DFT results

orthorhombic Mn₃Fe₉Co₄ (Pmmm), +1.5% strain along [001], no Poisson relaxation by DFT-PBEsol => electronic DOS in a window of about ±0.4 eV centered on the Fermi energy 0.971 states/eV per atom, DOS spin polarization near E_F 19.93 %, maximum local spin moment 2.511 Bohr magnetons
hexagonal tungsten trioxide (P6/mmm) by DFT-r2SCAN => cell volume per atom 14.9 Å^3/atom; vs experiment: volume 14.99 Å³/atom (diffraction)
tetragonal Ga₃Al (P4/mmm) by DFT-PBE => minimum optical phonon frequency ω_min at the Γ point (imaginary modes negative) 29.63 cm⁻¹
hexagonal RhPb (P6₃/mmc), in the RhSn lattice by DFT-r2SCAN => minimum optical phonon frequency ω_min at the Γ point (imaginary modes negative) 122.7 cm⁻¹
orthorhombic TaNi₃, uniaxial strain ∥ [010]: -2.4% by EAM (force field) => cell volume per atom 11.8 Å^3/atom; vs experiment: unstrained TaNi3 (Pmmn): volume 12.22 Å³/atom (diffraction)
CrVS4 (P-6m2), +0.75% biaxial strain in the (0001) plane by DFT (LDA) => electronic DOS in a window of about ±0.2 eV centered on the Fermi energy 0.489 states/eV per atom, maximum local spin moment 0.000 Bohr magnetons
InGa2N3 (Cm), -3% uniaxial strain along [010] by PBE+D3 (remark: doubtful) => hole eff. mass (directional harmonic avg.) 0.252 m_0
Janus SnSSe (P3m1) by PBE+D3(BJ) (remark: doubtful) => static dielectric constant κ 18.2
rhombohedral HgSiSb₂ (R3m) by DFT (LDA) (remark: doubtful: it includes the strain energy of another functional's geometry) => ΔH_f 0.25 eV/atom
h-boron nitride, uniaxial strain ∥ [112̄0]: +1.2% by B3LYP => calculated smallest valence-to-conduction band gap at the same k-point 5.185 eV; vs experiment: BN (hexagonal (layered), P63/mmc): smallest direct gap 6.42 eV (film, 300 K, photocurrent excitation spectroscopy)
BiSb3SeTe5 (Cm) by PET-MAD-S 1.6+D3(BJ) (machine-learned potential) => bulk modulus B 31 GPa
tetragonal cesium sodium lanthanum chloride (Cs₂NaLaCl₆) (P4/mmm) by DFT-PBEsol => cell volume per atom 32.8 Å^3/atom